| formula | space group | case | functional | result | experiment |
|---|---|---|---|---|---|
| cubic PbTiO3 | Pm-3m | at 8 GPa | DFT-PBE | volume 12.0 Å³ per atom | PbTiO3 (P4mm) at ambient pressure: volume 12.66 Å³/atom (90 K, diffraction) |
| CoCl₂ | - | two-dimensional crystal | DFT-PBEsol | largest spin moment on one atom 2.472 μB | - |
| SnGeSeTe | Pmn2₁, No. 31 | -3% biaxial strain in the (010) plane | rev-vdW-DF2 | volume 26.5 Å³ per atom | - |
| CuIn | P4/mmm, No. 123 | started as P4/mmm | DFT-PBE | lattice constant a 3.121 Å; lattice constant c 3.659 Å; density 8.307 g/cm³; mean distance to the nearest neighbour 2.867 Å; shortest distance from Cu to another atom 2.867 Å | - |